Computed values

formula  symmetry  case  experiment  functional  remark  cell volume per atom [A^3/atom]
AlRu3Ta4  P4/mmm  -  -  HISS  -  16.0
InPd6V  P4/mmm  -  -  r²SCAN  -  15.2
velikite (SnHgCu2S4)  -  -  -  PBEsol+D3(BJ)  -  20.3
Pt2Se3Te  P3m1  at 2 gigapascals  -  r2SCAN+rVV10  -  20.9
Ge  P43212  biaxial ε_∥ = +1.5%, (001) plane  unstrained Ge (P43212): volume = 20.45 Å³/atom (diffraction)  LDA  -  20.4
PdLaSi  P-6m2  -  -  vdW-DF-cx  doubtful: it relaxed to a cell whose proportions differ from the given one's by over 8%  21.7
TiMnF6  Fm-3m  -1% strain applied along the [111] axis  -  GGA-PBEsol  -  15.4
SnNaP  P63mc  -  -  r2SCAN+D3(BJ)  -  24.8
Li2KSb  Pmmn  -  -  r²SCAN  -  27.5
CuAgF6  P312  -  -  SevenNet-l3i5 (machine-learned potential)  -  12.8
SnGe  Pmna  -1% strain applied along the [010] axis  -  GGA-PBEsol  -  28.3
monoclinic Mo2ZrO8  C2/c  -  volume = 13.00 Å³/atom (diffraction)  r²SCAN  -  13.1
ZnCdTe2  R3m  -  -  PBEsol+D3(BJ)  -  29.9
CdCu2SiS2Te2  C2  -1% strain applied along the [001] axis  -  LDA  -  22.2
TiGaSi  Cmcm  +1.2% biaxial strain in the (001) plane  -  r²SCAN  -  15.2
AlTiZr2  Fm-3m  -  -  PET-OMat-S (machine-learned potential)  -  19.9
PtZrSi2  R-3m  -  -  r²SCAN  -  16.4
Pd8Zr  I4/mmm  -  -  PET-OMat-S (machine-learned potential)  -  15.8
TiZrSi2  Pmc21  -  -  r²SCAN  -  16.3
Rb4TeSe  P4/mmm  -  -  PBEsol+D3(BJ)-ATM  -  43.2
La3N2S  C2/m  -  -  HSE  -  20.5
Pb3SeTe2  Immm  -  -  GGA-PBEsol  -  31.7
Mn4Mg4Si3Ge  I4mm  -  -  r²SCAN  not the ground state  15.9
InRb2CsBr4  P2/m  +2.4% strain applied along the [010] axis  -  r²SCAN  -  42.3